Simulation summary

According to r²SCAN, the NiPt₄Fe₅(110) surface in Pmmm, No. 47 (slab thickness = 6.5 Å) has a density of states within about 0.2 eV of the Fermi energy of 0.700 states/eV per atom, a spin polarization P close to the Fermi level of -51.32 % and a largest single-site spin moment (m_max) of 3.273 μ_B.
According to r²SCAN, Al_Zn in Ni₂ZnSe₄ in I4₁/amd, No. 141 (sublattice concentration 1/4) has a density of states within about 0.4 eV of the Fermi energy of 0.629 states/eV per atom.
At the TASK level, neutral Va_Ga in a sheet of GaRhSe₃ (20-atom host supercell) shows an E_vac − E_CBM of 5.61 eV.
According to AM05, delafossite InCuO₂ has a bulk elastic modulus of 126 GPa.
At the HSE03 level, Ca_Ta in Ta₄N₅ in I4/m, No. 87 (with 25% calcium) shows a density of states within about 0.4 eV of the Fermi energy of 0.184 states/eV per atom.
According to PBEsol, Sb_Pt in PtTe in P6₃/mmc, No. 194 (sublattice concentration 1/16) (remark: doubtful: two programs disagree under PBEsol) has an energy of substitution of 1.18 eV.
According to LDA, Sr2VInAl2S8 in P-42m has a net magnetization of 0.14 Bohr magnetons per atom.
According to r²SCAN, Au substituting for Ru (next to 3 Pt and 9 Ru) in Ru5Pt in P-62m (1 in 30) has a unit-cell parameter a of 4.716 angstrom, a lattice parameter c of 4.322 angstrom, a ⟨dNN⟩ (dopant site, 12-fold coordination) of 2.744 angstrom and a change in average atomic volume of 0.820 %.
At the r²SCAN level, the RhLaBa₂(100) surface in P4/nmm, No. 129 (slab thickness = 8.2 Å) (remark: doubtful) shows a work function Φ of 2.33 eV.
According to PBEsol, Sn₂V in P6₄22, No. 181 has a formation energy from the elements of 0.07 eV per atom.
According to SOGGA, SnPb₅S₄Se₂ in P3̄m1, No. 164 (remark: doubtful: it includes the strain energy of another functional's geometry) has a formation energy from the elements of -0.49 eV per atom.
At the LDA level, a slab model of the (101̄0) surface of IrLa₂ (approximately 11 Å thick, with Ce on the outermost La sites) shows a net magnetization of 0.21 Bohr magnetons per atom.
According to r2SCAN+D3(BJ)-ATM, the (001) surface of K2TlCl3 in Immm (6.7 Å film) has an E_vac − E_CBM of 1.04 eV.
According to r²SCAN, TaCs₂BrCl₃I₂ in Fmm2, No. 42 has a cell volume per atom of 36.8 Å3/atom.
At the optPBE-vdW level, neutral Hgᵢ in HgYb in Pm3̄m, No. 221 (32-atom host supercell) (remark: doubtful) shows a density of states within about 0.4 eV of the Fermi energy of 0.505 states/eV per atom.
At the HISS level, the Ni₂PtCo(100) surface in I4̄m2, No. 119 (slab thickness = 7.2 Å) (remark: doubtful: the cells may be in different spin or electronic states, so their differences needn't come from the stated change) shows a work function Φ of 4.16 eV.
According to PET-OMat-S+D3(BJ) (machine-learned potential), SrCoAsO6 in P312 has an elastic constant C44 of 44.84 GPa, a Poisson's ratio (Voigt–Reuss–Hill average) of 0.324, a longitudinal acoustic velocity (polycrystalline average) of 5.879 km/s, a polycrystalline transverse sound velocity of 2.998 km/s and a Debye temperature from elastic constants of 430.6 K.
According to r²SCAN, the Sc₂C(101̄1) surface in R3̄m, No. 166 (slab thickness = 14.1 Å) has a density of states within about 0.2 eV of the Fermi energy of 0.785 states/eV per atom.
According to PBEsol, Sn₄P₇N in R3, No. 146 has a formation energy from the elements of 0.05 eV per atom.
At the HSE06 level, CoGeTe in Pbca, No. 61 shows a unit-cell parameter a of 6.166 angstrom, a lattice parameter b of 6.186 angstrom, a lattice parameter c of 10.98 angstrom, a volumetric mass density of 8.218 g/cm³, an average nearest-neighbor distance of 2.413 angstrom and a shortest interatomic distance d_min of 2.343 angstrom. When CoGeTe (Pbca) is measured, a = 6.193, b = 6.233, c = 11.129 Å (cell quoted from ICSD 419780, on the paper's own axes).
According to SevenNet-l3i5 (machine-learned potential), neutral Zr_Bi in Bi₂VZr₃Hf₃ in P31m, No. 157 (pure-element reservoirs, 27-atom supercell) has an energy of formation of 1.69 eV.
At the r2SCAN+D3(BJ)-ATM level, the Ti₈C₃N₂(110) surface in C2/m, No. 12 (slab thickness = 15.4 Å) shows a density of states within about 0.2 eV of the Fermi energy of 0.660 states/eV per atom.
According to r²SCAN, Co₄TaSc₃ in P4/mmm, No. 123 has a density of states within about 0.4 eV of the Fermi energy of 0.434 states/eV per atom, a spin polarization P close to the Fermi level of 55.04 % and a largest single-site spin moment (m_max) of 1.270 μ_B.
According to PBEsol, SnY₄SbS₂ in P2/m, No. 10 has a polycrystalline transverse sound velocity of 2.636 km/s and a Debye temperature from elastic constants of 301.4 K.
According to mBEEF, AlBiS2 in R-3m (remark: doubtful: it includes the strain energy of another functional's geometry) has a formation energy from the elements of -0.82 eV per atom.
At the LDA level, a 2D form of ordered In₀.₅Al₀.₁₂₅Ga₀.₃₇₅S₀.₇₅Se₀.₂₅ (remark: doubtful: it includes the strain energy of another functional's geometry) shows a ΔE_mix vs. isostructural 2D In₂Ga₂S₃Se and 2D In₂Al₂S₃Se of -3.047 meV per atom.
At the HISS level, neutral Va_Pd (site 2 of 4) in BiPd₉Ca₂ in P4/mmm, No. 123 (24-atom host supercell) shows a density of states within about 0.4 eV of the Fermi energy of 0.264 states/eV per atom.
At the PBEsol level, Al_Mg in CuYMg in Pbcm, No. 57 (sublattice concentration 1/8) shows a density of states within about 0.4 eV of the Fermi energy of 0.695 states/eV per atom.
According to HSE06, neutral Cᵢ in AgYMg₂ in F4̄3m, No. 216 (pure-element reservoirs, 32-atom supercell) (remark: doubtful: it includes the strain energy of another functional's geometry) has an energy of formation of 1.35 eV.
According to HSE06, LiCl in P4₂/mnm, No. 136 has a theoretical Eg of 7.27 eV. As measured, LiCl (NaCl structure, Fm-3m) has a band gap of 9.5 eV (approximate value).
At the r²SCAN level, neutral Va_Cu in CuAu₂Pd₅ in I4/mmm, No. 139 (32-atom host supercell) shows a density of states within about 0.4 eV of the Fermi energy of 1.029 states/eV per atom.
At the PBEsol level, Si substituting for Al in UFe8Al4 in C2/m (1 in 8) (remark: doubtful) shows a density of states within about 0.4 eV of the Fermi energy of 1.093 states/eV per atom, a spin polarization P close to the Fermi level of -18.91 %, a net magnetic moment of the simulation cell (spin only) of 21.02 μ_B and a largest single-site spin moment (m_max) of 1.729 μ_B.